First-principles data

As measured, ZnIn2S4 (hexagonal, P63mc) has a band gap of 2.4 eV (powder, UV-vis diffuse reflectance).
Q: What does MS2 give for cubic ZnIn2S4 (Fd-3m)?
A: The calculated Eg^dir is 1.915 eV.

Task: estimate the GW (G0W0@PBE) result for antifluorite lithium telluride (-1.2% [111] uniaxial strain).
Answer: calculated Eg^dir 4.591 eV

Task: estimate the DFT-PBEsol result for ordered Ge0.75Si0.25 (P-4m2) (+3% [001] uniaxial strain) (remark: doubtful: the gap is so narrow that the bands may be crossed or inverted).
Answer: calculated Eg^dir 0.461 eV

Task: estimate the DFT-PBEsol result for Al3P2Sb (I-4m2) (-0.8% biaxial strain in the (001) plane).
Answer: calculated Eg^dir 1.108 eV